Simulation summary

Crystal, Space group, Case, Functional, Remark, Result, experimental value
Pt3S2Se4 (010) surface, Cm, 5.6 Å film, DFT-LDA, -, work function 5.7 eV, -
InSb, -, "(110) film, about 11 Å thick, with Bi for the outermost Sb", PBE0@PBE, -, computed smallest direct gap 1.678 eV, -
C40 TaSi2, P6422, -, PET-OMAD-S (machine-learned potential), -, volume 14 Å³ per atom, volume 14.47 Å³/atom (diffraction)
ZnSiO3, R32, "neutral silicon vacancy defect, 40-atom cell", GGA-PBEsol, -, mean outward shift of the defect site's first shell of neighbours 0.218 Å; largest shift of a host atom 0.305 Å, -
YAl3N4, Cmmm, -, revTPSS, -, volume 10 Å³ per atom, -
RuNi3, Pmmn, -, PET-OMat-S (machine-learned potential), -, bulk modulus 188 GPa, -
Co3Pd2 (001) surface, C2/m, 4.1 Å film, MEAM (force field), -, surface energy 2.2 J/m², -
HfTa3, Cmmm, -, GGA-PBEsol, -, lattice constant a 3.297 Å; lattice constant b 4.733 Å; lattice constant c 9.462 Å; density 16.23 g/cm³; mean distance to the nearest neighbour 2.819 Å; shortest distance between two atoms 2.797 Å, -
V2CP MAX phase (11-20) surface, -, 4.6 Å film, GGA-PBEsol, -, mean distance to the nearest neighbour 2.068 Å; distance between the film's outermost nuclei 3.477 Å; shortest distance between two atoms 1.956 Å, -
PdTa2S5Se, Cm, "freestanding sheet, 1 layer", rVV10, doubtful, work function 5.5 eV, -
Sn3CGe2, P3m1, "neutral Ge interstitial, 24-atom cell, from the pure elements", DFT-LDA, doubtful: it includes the strain energy of another functional's geometry, formation energy 1.2 eV, -
LaYO3, P3m1, -, DFT-LDA, -, lattice constant a 3.757 Å; lattice constant c 5.829 Å, -
rock-salt CdS, -, -, r2SCAN+D3(BJ), -, computed widest gap near the Fermi level 0.729 eV; computed gap between filled and empty levels 0.729 eV, "CdS (wurtzite, P63mc): band gap 2.5 eV (bulk)"
InAs, -, -, PW91, -, computed gap between filled and empty levels 0.000 eV, -
Fe3Ge, -, "(111) slab, about 8 Å thick, with Os for the outermost Fe", GGA-PBE, -, density of states within about 0.2 eV of the Fermi level 1.132 states/eV per atom; spin polarisation near the Fermi level -23.65 %; largest spin moment on one atom 2.176 μB, -
SnSi4Ge5, Cm, "neutral lithium interstitial, 30-atom cell", GGA-PBE, -, largest shift of a host atom 0.096 Å, -